Simulation summary

Cu3Sn (P63/mmc) by r²SCAN -> volume per atom 14.1 Å³ per atom [observed: Cu3Sn (Cmcm): volume = 14.28 Å³/atom (293 K, diffraction)]
TiSn3S5Te3 (P3m1) by r²SCAN+D3(BJ) -> volume per atom 25.5 Å³ per atom
RbTaBr6 (R-3m), on the lattice of RbTaCl6 by HSE -> average nearest-neighbor distance 2.628 Å, avg. 1NN shell distance (Br site) 2.494 Å
Mo4Te7Se (Cm) by rev-vdW-DF2 -> formation energy from the elements -0.30 eV per atom